Compound  Space group  Case  Functional  Remark  Result  lab value
lithium manganese gallium oxide (Li3Mn2GaO6)  No. 12  -  PBE+U  -  E_form -2.20 eV atom⁻¹  -
indium germanide (InGe)  No. 216  -  SevenNet-0 (machine-learned potential)  -  Voigt–Reuss–Hill shear modulus 12.31 GPa; isotropic Young's modulus in the Voigt–Reuss–Hill (VRH) scheme 33.67 GPa; elastic modulus C11 52.75 GPa; elastic modulus C12 37.13 GPa; elastic modulus C44 16.71 GPa  -
zirconium platinum nickel silicide (ZrPtNi2Si4)  No. 6  -  PBE  doubtful: it includes the strain energy of another functional's geometry  E_form -0.45 eV atom⁻¹  -
potassium lanthanum tin oxide (KLaSn2O6)  No. 123  -  PBEsol  -  volume per atom 13.4 A^3/atom  -
ordered Hf0.25Ti0.75O2  No. 10  -1% biaxial strain in the (100) plane  LDA  -  harmonic mean of the directional hole effective masses 2.530 m₀; E(ε) − E(0) 2.219 meV atom⁻¹; direction-averaged in-plane stress σip (positive for tension) -3.134 GPa  -
marcasite-type FeSe2  Pnnm  -  MS2  -  electron band mass 0.62 m₀  -
PdRbCsIBr5  No. 44  -  rev-vdW-DF2  -  min. optical phonon freq. at Γ (imag. as negative) 28.02 cm⁻¹  -
TaC  P63/mmc  -  PBEsol  -  volume per atom 12.9 A^3/atom  TaC (Fm-3m): volume = 11.04 Å³/atom (diffraction)
ordered Sn0.5Ge0.5O2  No. 31  -  LAK  -  calculated minimum direct band gap 1.603 eV  -
In7GaAs8  Pm  -  MACE-MPA-0 (machine-learned potential)  -  volume per atom 29.0 A^3/atom  -
2H-copper aluminum oxide  -  -  PET-OMat-S (machine-learned potential)  -  min. optical phonon freq. at Γ (imag. as negative) 67.29 cm⁻¹  -
SnPb4Se3Te2  No. 8  -  GFN1-xTB (tight binding)  -  volume per atom 26.8 A^3/atom  -
Bi4Te3SSe2  No. 6  -1% uniaxial strain along [001]  PET-MAD-S 1.6+D3(BJ) (machine-learned potential)  -  volume per atom 31.1 A^3/atom  -
intermetallic Rh3Co3Al2  No. 187  -  SevenNet-l3i5 (machine-learned potential)  -  elastic modulus C44 43.94 GPa  -
calcium ruthenium manganese oxide (Ca3RuMnO7)  No. 107  -  r²SCAN  -  maximum site-projected spin moment 3.070 μ_B  -
Cd3SeTe2  No. 156  -  PBE  -  calculated minimum direct band gap 0.246 eV  -
Mg3PSb  No. 156  -  GW (G0W0@LDA)  -  calculated minimum direct band gap 1.108 eV  -
Sc2O3 (scandium oxide)  No. 167  -  PBE  -  calculated band gap Eg 4.23 eV  Sc2O3 (Ia-3): band gap = 6.0 eV (approximate)
lead tin ruthenium oxide (Pb3SnRu2O9)  No. 123  +1.5% biaxial strain in the (110) plane  PBEsol  -  net spin moment 0.24 μB per atom  -
yttrium gallium nitride (YGaN2)  No. 115  -  SevenNet-0 (machine-learned potential)  -  E_form -0.85 eV atom⁻¹  -
intermetallic TlInBi2  No. 123  -  MACE-MPA-0 (machine-learned potential)  -  volume per atom 31.1 A^3/atom  -
ZnO (zinc oxide)  No. 216  -1% biaxial strain in the (111) plane  GW (G0W0@PBE)  -  calculated band gap Eg 1.70 eV  unstrained ZnO (zinc blende, F-43m): band gap = 3.27 eV
ordered In0.5Ga0.5Se  No. 160  +3% uniaxial strain along [1-100]  PBE0@PBE  doubtful: a single step from semilocal orbitals may not be sound here  calculated band gap Eg 1.20 eV  -
gallium aluminum antimonide (GaAl2Sb3)  No. 156  +2.4% biaxial strain in the (10-10) plane, other dimensions held  PBEsol  without LO-TO splitting  top zone-centre optical mode 303 cm⁻¹  -